Simulation summary

crystal & symmetry & case & functional & remark & result & expt. \\
\hline
Cd1 Na1 O2 Tl1 & C2/m & - & DFT-PBEsol & - & enthalpy of formation -0.91 eV/atom & - \\
Br4 Cl1 Cs2 I1 Ti1 & I4mm & - & DFT-r2SCAN & - & directionally averaged hole effective mass (harmonic mean) 0.906 m_0; maximum phonon frequency at Γ (simulation cell) 314.5 cm^-1; enthalpy of mixing ΔH$_{mix}$ from the I4/mmm end members Cs$_2$TiBr$_4$Cl$_2$ and Cs$_2$TiI$_2$Br$_4$ 4.745 meV/atom & - \\
ScTe & P4/nmm & - & DFT-r2SCAN & - & cell parameter a 4.017 Å; cell length c 6.363 Å; calculated density 5.583 g/cm^3; ⟨d$_{NN}$⟩ 2.918 Å & ScTe (hexagonal, P63/mmc): density 5.65 g/cm³ (298 K) \\
nitrous oxide & Pnma & 1 GPa & r2SCAN+D3(BJ) & - & frequency of the lowest Γ-point optical mode (negative values denote imaginary frequencies) 32.55 cm^-1 & - \\
Ag1 Cs1 S1 & P4/nmm & - & DFT-PBEsol & - & enthalpy of formation -0.64 eV/atom & - \\
Ag5 Mg1 Sr1 & I$\bar{4}$m2 & uniaxial [001] strain of -0.75% & DFT-HSE06 & - & density of states N(E) averaged over approximately E$_F$ ± 0.2 eV 0.355 states/eV per atom; energy relative to the unstrained structure 0.288 meV/atom; tension-positive uniaxial stress -0.640 GPa & - \\
Ge1 Rh4 Si1 Ti2 & Cmmm & (001) in-plane biaxial strain of +1.5%, no out-of-plane cell relaxation & DFT-r2SCAN & - & density of states N(E) averaged over approximately E$_F$ ± 0.2 eV 0.361 states/eV per atom; energy relative to the unstrained structure 10.44 meV/atom; mean in-plane stress (negative in compression) 7.761 GPa & - \\
Nb3Ti3Ge2Si & P-62m & - & DFT-HSE06 & - & calculated E$_{gap}$ 0.00 eV & - \\
Ca2 Cl2 Hg1 O2 & C2/m & - & MACE-MPA-0+D3(BJ) (machine-learned potential) & - & G$_H$ 15.70 GPa; Hill Young's modulus E$_H$ 42.52 GPa; isotropic Poisson ratio (VRH) 0.354; longitudinal sound velocity v$_l$ (polycrystalline) 3.982 km s⁻¹; transverse acoustic velocity v$_T$ in polycrystalline form 1.891 km s⁻¹; elastic Debye temperature θ$_D$ 230.6 K & - \\
C2 Ta1 V2 & C2/c & - & DFT-PBEsol & without LO-TO splitting & highest optical phonon frequency at Γ 735 cm^-1 & - \\
Cs5 Cu1 O2 Te1 & P4/mmm & - & DFT-PBEsol & doubtful & low-frequency dielectric constant 11.8 & - \\
Fe3 Ir1 Sc2 & R$\bar{3}$m & - & mBEEF & - & net magnetic moment μ 1.06 μ_B/atom & - \\
Al4 As1 Bi3 & P$\bar{4}$3m & - & DFT-PBEsol & - & enthalpy of formation 0.01 eV/atom & - \\
AgNiIn2Bi2 & F222 & - & DFT-HSE06 & without LO-TO splitting & highest optical phonon frequency at Γ 146 cm^-1 & - \\
Mg3CdTe4 & P-4m2 & - & DFT-r2SCAN & - & frequency of the lowest Γ-point optical mode (negative values denote imaginary frequencies) 37.82 cm^-1 & - \\
calcium magnesium oxide & Pmmn & (001) in-plane biaxial strain of +1.6% & BLYP & - & mean atomic volume 12.4 Å^3/atom & - \\
As3 In4 N1 & P3m1 & 6 GPa & DFT-r2SCAN & - & cell parameter a 4.010 Å; cell length c 13.31 Å; calculated density 6.253 g/cm^3; ⟨d$_{NN}$⟩ 2.407 Å; minimum first-shell distance around In 2.137 Å; maximum first-shell bond length around indium 2.579 Å & - \\
Al3 Cu1 Sc2 & R$\bar{3}$m & - & DFT-HSE06 & doubtful: it includes the strain energy of another functional's geometry & enthalpy of formation -0.51 eV/atom & - \\
Zr2Co & I4/mcm & - & BLYP & - & mean atomic volume 19.2 Å^3/atom & volume 18.62 Å³/atom (diffraction) \\
AuAlF6 & R-3 & on the lattice of CuAlF6 & DFT-HSE06 & doubtful: a missing or small moment may come from starting with too little spin, or none & density of states N(E) averaged over approximately E$_F$ ± 0.2 eV 1.098 states/eV per atom & - \\
Ca3 S4 Sr1 & R$\bar{3}$m & - & SevenNet-0 (machine-learned potential) & - & B$_0$ 56 GPa & - \\
tetragonal barium metaplumbate & I4/mcm & - & DFT-PBEsol & - & enthalpy of formation -1.78 eV/atom & - \\
magnesium gallium selenide & P$\bar{4}$2m & - & HISS & - & elastic stiffness c33 58.40 GPa; elastic stiffness c44 25.67 GPa; isotropic Poisson ratio (VRH) 0.279; longitudinal sound velocity v$_l$ (polycrystalline) 4.086 km s⁻¹; transverse acoustic velocity v$_T$ in polycrystalline form 2.261 km s⁻¹; elastic Debye temperature θ$_D$ 255.9 K & - \\
Bi1 In1 Mg1 & F$\bar{4}$3m & 3 GPa & PET-OMAD-S (machine-learned potential) & - & frequency of the lowest Γ-point optical mode (negative values denote imaginary frequencies) 103.8 cm^-1 & - \\